* cubic ScHfRuPt in F-43m, #216, on the lattice of ScHfRuCo: DFT-r2SCAN mean distance to the nearest neighbour 2.743 Å, mean distance from the Pt site to its 8 nearest neighbours 2.743 Å
* Sr2SiF8 in C2/m: r2SCAN+D3(BJ) (remark: without LO-TO splitting) highest zone-center phonon frequency 815 cm-1
* tetragonal BeC2 in P42/mnm, #136: r2SCAN+rVV10 lattice constant a 3.354 Å, lattice constant c 5.129 Å, density 1.902 g/cm³, mean distance to the nearest neighbour 1.414 Å, mean distance from Be to its 2 nearest neighbours 1.748 Å
* orthorhombic Sn2CN4 in Aea2, #41: MS0 formation energy 0.35 eV/atom
* tetragonal In7PSb6 in I-4m2, #119: DFT (LDA) volume 32.3 Å³/atom
* tetragonal BeCu2SiS4 in I-42m, #121: DFT-PBEsol shear modulus (Hill average) 43.04 GPa, Young's modulus (Hill average) 112.4 GPa, elastic constant C11 132.2 GPa, elastic constant C12 76.82 GPa, elastic constant C13 78.40 GPa
* hexagonal BiSeCl in P63mc, #186: rVV10 lowest optical phonon at the zone centre (negative if imaginary) 22.14 cm⁻¹
* monoclinic ordered Ge0.875Si0.125 in Cm, #8: DFT (LDA) volume 21.9 Å³/atom
* tetragonal Zr2AuAs4 in P-4m2, #115: PET-OMat-S (machine-learned potential) bulk modulus 107 GPa
* orthorhombic HfTi2Rh2NiAl3 in Amm2, #38: MACE-MPA-0 (machine-learned potential) volume 15.4 Å³/atom
* MgSnP2 in I-42d, +3.6% uniaxial strain along [110], other dimensions held: DFT-r2SCAN mean distance to the nearest neighbour 2.544 Å, shortest distance from Mg to its first shell of neighbours 2.570 Å, longest distance from Mg to its first shell of neighbours 2.602 Å
* tetragonal K2NbO3F in I4mm, #107: DFT-r2SCAN volume 15.3 Å³/atom
* cubic BAs in F-43m, -3% uniaxial strain along [001]: AM05 calculated band gap 0.55 eV; vs experimental value: unstrained BAs (zincblende, F-43m): band gap 1.83 eV (single crystal, UV-Vis transmission)
* KBaP in F-43m: DFT-HSE06 calculated band gap 1.79 eV
* triclinic Mg4SiGe3N8 in P1, #1: DFT-PBEsol volume 11.5 Å³/atom
* monoclinic ordered In0.25Ga0.75P in Pm, #6, at 1.5 GPa: DFT-r2SCAN lowest optical phonon at the zone centre (negative if imaginary) 59.99 cm⁻¹